| formula | space group | method | remark | net magnetic moment [μB/atom] | observed |
|---|---|---|---|---|---|
| CoMnSi2 | P2_1 | r²SCAN | - | 0.5 | - |
| Tb3InS | Pnma | r2SCAN+rVV10 | 4f moments left out | 0.0 | - |
| Zn2Ta2VO8 | C2/c | r2SCAN+rVV10 | - | 0.0 | - |
| N2H8TiCl6 | Fm-3m | r2SCAN+rVV10 | - | 0.0 | - |
| V3Pd | Fm-3m | r²SCAN | the magnetic order is undecided | 0.3 | - |
| Ti4N3 | P63mc | r2SCAN+rVV10 | the magnetic order is undecided | 0.1 | - |
| Zn7Sn(O2)8 | R-3 | r2SCANh | - | 0.0 | - |
| Nb3SI4Cl3 | P3m1 | r2SCAN+rVV10 | - | 0.0 | - |
| Mg2CdZnS4 | I-42m | r2SCAN+rVV10 | - | 0.0 | - |
| In31PtTe16Se32 | Cm | r2SCAN+rVV10 | the magnetic order is undecided | 0.0 | - |
| thallium antimonide | P6_3mc | r2SCAN+rVV10 | - | 0.0 | - |
| Nb12Li11O36 | P1 | r²SCAN | the magnetic order is undecided | 0.0 | - |
| YbAuSi | Imm2 | r2SCAN+rVV10 | - | 0.0 | - |
| Al3TaZr4 | I4/mcm | PBEsol | - | 0.0 | - |
| Ru5TaHf4 | P4/mmm | r²SCAN | - | 0.0 | - |
| BiGdS3 | R3c | r2SCAN+rVV10 | the magnetic order is undecided | 0.0 | - |
| MgB2C2 | I4/mcm | r²SCAN | - | 0.0 | - |
| Ta3NdO9 | P2_1/m | HSE06 | 4f moments left out | 0.0 | - |
| CuI3 | P-1 | r2SCAN+rVV10 | - | 0.0 | - |
| Fe2MoB4 | Immm | r²SCAN | - | 0.0 | - |
| Co2LaAs2 | I4/mmm | PBEsol | - | 0.3 | net moment 0.176 μB/atom (with 1.98 Co atoms per formula unit, at 10 K, from the magnetisation in a field, on a polycrystal) |
| KHC5O4S2 | P2_1/c | r²SCAN | - | 0.0 | - |
| In2MgGeN4 | Pmn2_1 | r²SCAN | - | 0.0 | - |
| Ru6MnTa5 | Immm | r²SCAN | - | 0.5 | - |
| HfHS | R-3m | r2SCAN+rVV10 | - | 0.0 | - |
| Heusler GaVNi2 | - | r²SCAN | - | 0.0 | - |
| Ti4HfSe10 | P-3m1 | r2SCAN+rVV10 | - | 0.0 | - |
| NaSnO5As | C2/c | HSE06 | - | 0.0 | - |
| Al8Mn4Th | I4/mmm | r²SCAN | - | 0.0 | - |
| CoLa3 | Pnma | r²SCAN | - | 0.1 | - |
| NbAlCa2O6 | Fm-3m | r2SCAN+rVV10 | - | 0.0 | - |
| Ti2Rh | I4/mmm | r²SCAN | - | 0.0 | - |